| compound | symmetry | case | theory | remark | result | measured |
|---|---|---|---|---|---|---|
| Ba2 S3 | I4_1md, #109 | under uniaxial strain of +1.5% in the [001] direction | DFT-PBEsol | - | lowest optical-branch frequency at the BZ center (negative for an imaginary mode) 31.35 1/cm; average high-frequency dielectric constant 5.636; directionally averaged long-wavelength refractive index 2.374 | - |
| La1 Na1 S2 | R-3m, #166 | - | SevenNet-0+D3(BJ) (machine-learned potential) | - | E − E(I41/amd) 0.06 meV per atom | - |
| Al2 As1 Sb1 | P-4m2, #115 | - | DFT-PBE | - | bulk modulus B 57 GPa | - |
| Ti2AlC MAX phase | P6_3/mmc, #194 | - | DFT-PBE | - | theoretical density 3.999 g/cm^3; ⟨d_NN⟩ 2.305 angstrom; a-axis length 3.067 angstrom; unit-cell edge length c 13.74 angstrom; average nearest-neighbor distance at the 3-coordinate Ti site 2.109 angstrom | density = 4.1 g/cm³ (211 MAX phase), a = 3.04, c = 13.6 Å (powder, XRD) |
| O1 Sn1 | Pmn2_1, #31 | - | SevenNet-0+D3(BJ) (machine-learned potential) | - | formation energy -1.32 eV/atom | O1 Sn1 (P4/nmm): formation enthalpy = -1.48 eV/atom (single crystal, 298 K) |
| HfCl4 | P2/c | -0.75% biaxial strain in the (001) plane | PBE+D3(BJ) | - | a-axis length 6.259 angstrom; lattice parameter b 7.332 angstrom; unit-cell edge length c 6.182 angstrom; theoretical density 3.944 g/cm^3; ⟨d_NN⟩ 2.376 angstrom; shortest center-to-vertex distance in the Cl coordination polyhedron 2.308 angstrom | HfCl4 (P2/c): a = 6.327, b = 7.377, c = 6.2 Å (diffraction, on the paper's own axes); unstrained HfCl4 (P2/c): density = 3.9 g/cm³ |
| Ba6 In5 N1 | R-3c, #167 | biaxially strained by -2.4% in the (11-20) plane | DFT-PBE | - | volume per atom 35.9 A^3/atom | unstrained Ba6 In5 N1 (R-3c): volume = 35.98 Å³/atom (293 K, diffraction) |
| N5 Ti2 V1 Zr2 | R-3m, #166 | biaxially strained by -1.6% in the (0001) plane | SevenNet-0 (machine-learned potential) | - | energy difference ΔE with respect to the unstrained lattice 5.038 meV per atom; mean in-plane stress (negative in compression) -4.865 GPa | - |
| ferroelectric LiTaO3 | R3c | - | DFT-PBE | - | volume per atom 10.9 A^3/atom | volume = 10.56 Å³/atom (diffraction) |
| TaNb5C6 | Pmm2 | - | PET-OMAD-S (machine-learned potential) | - | formation energy -0.26 eV/atom | - |
| Fe1 Ni1 O4 Zn1 | Imma, #74 | - | optB88-vdW | doubtful: it includes the strain energy of another functional's geometry | formation energy -1.48 eV/atom | - |
| Fe2CoNi | P4/mmm | -0.75% uniaxial strain along [100] | DFT (LDA) | - | DOS(E_F) 1.268 states/eV per atom; mean Fermi speed 2.749 10⁵ m/s; spin polarization near E_F -17.80 %; maximum site-projected spin moment 2.437 μB | - |
| Ge5 N8 Si1 | Pm, #6 | at 10 GPa | HSE06@PBE | - | calculated bandgap 4.13 eV | - |
| N4 Sn3 | P31c, #159 | - | DFT-PBE | - | effective mass of electrons 0.10 m0 | - |
| O2 Ti1 | Pnma, #62 | biaxially strained by +1.5% in the (001) plane | GFN1-xTB (tight binding) | doubtful: it relaxed to a cell whose proportions differ from the given one's by over 8% | volume per atom 14.9 A^3/atom | unstrained O2 Ti1 (P42/mnm): volume = 10.41 Å³/atom (diffraction) |
| rock salt BaO | - | - | HSE06@PBE | - | calculated bandgap 3.50 eV | band gap = 4.0 eV (rocksalt) |
| Ga1 In3 Se4 | Cm, #8 | under uniaxial strain of +1.2% in the [010] direction | PET-OMat-S+D3(BJ) (machine-learned potential) | - | volume per atom 28.3 A^3/atom | - |
| MoP | P-6m2 | +2.4% biaxial strain in the (0001) plane, other dimensions held | optB88-vdW | - | density of electronic states g(E) within roughly 0.2 eV on either side of the Fermi level 0.476 states/eV per atom; mean Fermi speed 5.255 10⁵ m/s; energy difference ΔE with respect to the unstrained lattice 23.02 meV per atom; mean in-plane stress (negative in compression) 9.420 GPa | - |
| β-Ga2O3 | C2/m, #12 | under uniaxial strain of +4.5% in the [100] direction | PET-OMat-S (machine-learned potential) | - | volume per atom 11.2 A^3/atom | unstrained Ga2O3 (C2/m): volume = 10.44 Å³/atom (273 K, diffraction) |
| Mn1 O4 Ru1 | Pmmm, #47 | - | SevenNet-l3i5 (machine-learned potential) | without LO-TO splitting | maximum zone-center phonon frequency (no LO-TO splitting) 633 1/cm | - |
| Al1 Co1 Mo1 Ti1 | Pmmm, #47 | - | WC | - | volume per atom 13.7 A^3/atom | - |
| Mn3PtNi2Sb3 | P3m1 | - | SevenNet-0 (machine-learned potential) | - | formation energy -0.25 eV/atom | - |
| Be3 Cd1 O4 | Pm, #6 | +3% (001) biaxial strain, out-of-plane dimension fixed | HSE06@PBE | doubtful: the step to a band edge, which was taken from another method's bands, may not hold here | calculated bandgap 3.27 eV | - |
| K3 Na4 Rb1 S4 | P-43m, #215 | - | DFT-PBEsol | - | formation energy -1.01 eV/atom | - |